{"compound": "MoHfW2S4Se4", "system": "two-dimensional crystal", "method": "DFT-LDA", "average DOS within approximately ±0.2 eV of the Fermi level [states/eV per atom]": 0.400}
{"compound": "calcium hexaboride (CaB6)", "space_group": "Pm-3m", "system": "at the lattice parameters of BaB6", "method": "CHGNet 0.3.0 (machine-learned potential)", "remark": "without LO-TO splitting", "highest phonon wavenumber at q = 0 (without LO–TO splitting) [cm^-1]": 1058, "experiment": "unstrained CaB6 (Pm-3m): highest zone-centre phonon = 1291 cm⁻¹ (13 K, Raman scattering)"}
{"compound": "vacancy-ordered double perovskite Rb2SnCl6", "space_group": "Fm-3m", "system": "+1.5% uniaxial strain along [110]", "method": "r2SCAN meta-GGA", "remark": "without LO-TO splitting", "highest phonon wavenumber at q = 0 (without LO–TO splitting) [cm^-1]": 307, "experiment": "unstrained Rb2SnCl6 (Fm-3m): highest zone-centre phonon = 318.2 cm⁻¹ (single crystal, 295 K, Raman)"}
{"compound": "Ge5C3", "space_group": "Pm", "method": "DFT (PBE)", "remark": "doubtful: it includes the strain energy of another functional's geometry", "enthalpy of formation [eV atom⁻¹]": 0.58}
{"compound": "rutile tin dioxide", "system": "biaxially strained by -2% in the (001) plane", "method": "DFT (PBE)", "perpendicular strain ε⊥ along the (001) normal [%]": 1.468}
{"compound": "Sc3InAlN5", "space_group": "Imm2", "system": "-0.75% biaxial strain in the (001) plane", "method": "DFT (PBE)", "maximum distance from In to its first-shell neighbors [Å]": 2.316, "perpendicular strain ε⊥ along the (001) normal [%]": 0.391}
{"compound": "TiMoN2", "space_group": "P4/mmm", "system": "on the lattice of TiNbN2", "method": "LAK", "average DOS within approximately ±0.2 eV of the Fermi level [states/eV per atom]": 0.608}
{"compound": "8H-zinc sulfide", "space_group": "P63mc", "system": "biaxially strained by +0.5% in the (10-10) plane", "method": "DFT (PBEsol)", "ΔE vs. the undeformed cell [meV atom⁻¹]": 0.309, "mean biaxial stress (tension positive) [GPa]": 0.690}
{"compound": "ordered Si0.5Ge0.5", "space_group": "P-6m2", "system": "biaxially strained by -1% in the (10-10) plane", "method": "HSE06 hybrid DFT", "calculated lowest direct bandgap [eV]": 0.915}
{"compound": "Al2Zn2O5", "space_group": "P63/mmc", "system": "biaxially strained by -3% in the (10-10) plane", "method": "DFT (PBEsol)", "calculated lowest direct bandgap [eV]": 2.164}
{"compound": "MgLi", "space_group": "R-3m", "method": "vdW-DF-cx", "atomic volume [Å3/atom]": 21.3}
{"compound": "Co4Li3O4F3", "space_group": "I4/mmm", "system": "biaxially strained by +1% in the (001) plane", "method": "DFT (PBE)", "cell length a [Å]": 2.990, "unit cell dimension c [Å]": 29.09, "crystallographic density Dx [g/cm³]": 4.821, "mean NN distance [Å]": 2.019, "shortest Co–neighbor distance in the first coordination shell [Å]": 2.051, "maximum distance from Co to its first-shell neighbors [Å]": 2.265}
{"compound": "ZnSiBr6", "system": "sheet", "method": "HSE06@PBE", "E_vac − E_VBM [eV]": 7.58}
{"compound": "Rh3Ge2Se2", "space_group": "R-3m", "system": "at the lattice parameters of Rh3Pb2Se2", "method": "r2SCAN meta-GGA", "average DOS within approximately ±0.2 eV of the Fermi level [states/eV per atom]": 0.380}
{"compound": "tantalum phosphide (TaP)", "space_group": "I41md", "system": "[100]–[001] shear strain: +3.38%", "method": "HSE06 hybrid DFT", "remark": "doubtful: the step to a band edge, which was taken from another method's bands, may not hold here", "calculated band gap [eV]": 0.00, "experiment": "unstrained TaP (I41md): band gap = 0 eV (metallic, no gap)"}
{"compound": "ZrRuSr2O6", "space_group": "P4/mmm", "system": "external pressure of 8 GPa", "method": "MACE-MPA-0 (machine-learned potential)", "atomic volume [Å3/atom]": 13.2}
{"compound": "LaAg3Si2", "space_group": "P6/mmm", "method": "MACE-MPA-0 (machine-learned potential)", "atomic volume [Å3/atom]": 20.1}
{"compound": "monoclinic Nb6C5", "system": "biaxially strained by +1.5% in the (010) plane", "method": "DFT (PBEsol)", "maximum distance from Nb to its first-shell neighbors [Å]": 2.290, "perpendicular strain ε⊥ along the (010) normal [%]": -0.895}
{"compound": "Nb4CN3", "space_group": "P-3m1", "system": "biaxially strained by -0.8% in the (11-20) plane", "method": "PET-MAD-S 1.6 (machine-learned potential)", "atomic volume [Å3/atom]": 10.7}
{"compound": "Ge2Si", "space_group": "C2/m", "method": "r2SCAN meta-GGA", "polycrystalline shear wave velocity [km s⁻¹]": 3.701, "Debye temperature from elastic wave velocities [K]": 435.2}
{"compound": "BiAs3Se2Te4", "space_group": "Imm2", "system": "at the lattice parameters of BiP3Se2Te4", "method": "r2SCAN meta-GGA", "average DOS within approximately ±0.2 eV of the Fermi level [states/eV per atom]": 0.501}
{"compound": "V6PtPd", "space_group": "Pm-3", "method": "MACE-MPA-0 (machine-learned potential)", "shear modulus (VRH average) [GPa]": 74.68, "VRH-averaged elastic modulus E [GPa]": 196.6, "elastic tensor component C11 [GPa]": 290.1, "elastic tensor component C12 [GPa]": 122.3, "elastic tensor component C44 [GPa]": 69.11}
{"compound": "4H-silicon carbide", "method": "DFT (PBEsol)", "atomic volume [Å3/atom]": 10.4, "experiment": "SiC (R3m): volume = 10.33 Å³/atom (diffraction)"}
{"compound": "ordered Sr0.5Ca0.5O", "space_group": "R-3m", "system": "uniaxial strain ∥ [0001]: +2.4%", "method": "DFT (PBE)", "atomic volume [Å3/atom]": 16.0}